First-principles data

Task: estimate the DFT-PBEsol result for MgCd3S4 (R3m).
Answer: effective mass of electrons 0.15 m₀

Task: estimate the DFT-PBE result for orthorhombic LuScInN3 (Imm2).
Answer: effective mass of electrons 0.37 m₀

Task: estimate the PBE+U result for monoclinic CdMnTe2 (Cm).
Answer: effective mass of electrons 0.12 m₀

Task: estimate the DFT-PBE result for orthorhombic ordered Cd0.5Zn0.5S0.5Se0.5 (Pmm2).
Answer: effective mass of electrons 0.11 m₀

Q: What does mBJ give for tetragonal Sr2AlTaO6 (P4/mmm) (+1.5% (110) biaxial strain) (remark: doubtful)?
A: The effective mass of electrons is 0.53 m₀.

Task: estimate the GLLB-SC result for monoclinic Ge2Bi2Te5 (Cm).
Answer: effective mass of electrons 0.12 m₀

Q: What does DFT-PBE give for tetragonal ordered W0.5Mo0.5O3 (P4mm) (remark: doubtful: the gap is so narrow that the bands may be inverted)?
A: The effective mass of electrons is 0.23 m₀.

Q: What does DFT (LDA) give for monoclinic HfS3 (P21/m)?
A: The effective mass of electrons is 0.61 m₀.

Task: estimate the DFT-PBEsol result for tetragonal ordered PbHf0.5Ti0.5O3 (P4/mmm) (remark: doubtful: the differences between the cells may be largely numerical noise or rounding).
Answer: effective mass of electrons 0.73 m₀

Q: What does DFT-PBEsol give for K2CuAs (Cmcm) (at 3 GPa)?
A: The effective mass of electrons is 0.34 m₀.

Q: What does PBE+D3(BJ) give for HAlO2 (Cmc21) (+1.6% biaxial strain in the (010) plane)?
A: The effective mass of electrons is 0.41 m₀.

Task: estimate the DFT-PBEsol result for monoclinic ordered In0.8Al0.2P (Cm) (-0.75% axial strain in the [010] direction).
Answer: effective mass of electrons 0.08 m₀

Task: estimate the revTPSS result for cubic TiSi3Ge4 (P-43m).
Answer: effective mass of electrons 0.41 m₀

Task: estimate the DFT (LDA) result for CdGa2S4 (Fd-3m) (on the lattice of CdAl2S4).
Answer: effective mass of electrons 0.53 m₀
Measurements on unstrained CdGa2S4 (I-4) find an electron mass of 0.21 m_e (single crystal, along c, 10 K, analysis of measured exciton spectra).

Q: What does DFT-r2SCAN give for monoclinic ordered GeS0.2Se0.2Te0.6 (Cm) (+3% axial strain in the [010] direction)?
A: The effective mass of electrons is 0.21 m₀.

Q: What does DFT-PBEsol give for tetragonal Ca2TiSnO6 (P4mm) (cell parameters taken from Pb2TiSnO6) (remark: doubtful)?
A: The effective mass of electrons is 0.71 m₀.

Task: estimate the mBJ result for monoclinic InAlO3 (Cm).
Answer: effective mass of electrons 0.37 m₀

Q: What does DFT (LDA) give for rhombohedral Hf8O13 (R-3) (+1.6% (10-10) biaxial strain) (remark: doubtful)?
A: The effective mass of electrons is 0.49 m₀.

Task: estimate the LAK result for rhombohedral In5Cl9 (R-3c) (+2.4% biaxial strain in (0001), no Poisson relaxation).
Answer: effective mass of electrons 0.67 m₀

Q: What does DFT-PBE give for rhombohedral Hf5SiN8 (R-3m)?
A: The effective mass of electrons is 0.35 m₀.

Task: estimate the DFT-PBEsol result for GaAlAsP (Pm) (-4.5% uniaxial strain along [010], other dimensions held).
Answer: effective mass of electrons 0.30 m₀

Q: What does PBE+D3(BJ) give for rhombohedral ordered Cd0.5Zn0.5SiO3 (R3)?
A: The effective mass of electrons is 0.31 m₀.

Task: estimate the DFT-r2SCAN result for monoclinic RuO4 (C2/c) (+1.5% biaxial strain in (100), no Poisson relaxation).
Answer: effective mass of electrons 2.41 m₀

Task: estimate the DFT (LDA) result for tetragonal ordered Cs0.5Rb0.5Cl0.5I0.5 (P4mm) (-3.6% (001) biaxial strain).
Answer: effective mass of electrons 0.37 m₀

Q: What does DFT-PBE give for Ge3SiO8 (Cmmm) (+0.5% biaxial strain in the (001) plane)?
A: The effective mass of electrons is 0.25 m₀.

Task: estimate the DFT (LDA) result for rhombohedral Li2TiWF12 (R-3m) (+1.5% (0001) biaxial strain) (remark: doubtful).
Answer: effective mass of electrons 7.47 m₀

Q: What does GLLB-SC give for orthorhombic ordered Ta1.5Nb0.5O5 (Pmm2)?
A: The effective mass of electrons is 0.76 m₀.

Q: What does DFT (LDA) give for trigonal Al6PAs2Sb3 (P3m1)?
A: The effective mass of electrons is 0.36 m₀.

Task: estimate the rev-vdW-DF2 result for h-BN (+1.6% strain along [1-100], no Poisson relaxation).
Answer: effective mass of electrons 0.52 m₀

Q: What does DFT-PBE give for hexagonal Ca6GaN5 (P63/mcm) (cell parameters taken from Sr6GaN5)?
A: The effective mass of electrons is 0.30 m₀.

Q: What does DFT-PBEsol give for Na2TaNbO6 (P4/mmm) (-4.5% biaxial strain in the (001) plane) (remark: doubtful)?
A: The effective mass of electrons is 0.36 m₀.

Q: What does DFT-PBEsol give for zircon-type ScPO4 (I41/amd) (remark: doubtful)?
A: The effective mass of electrons is 2.41 m₀.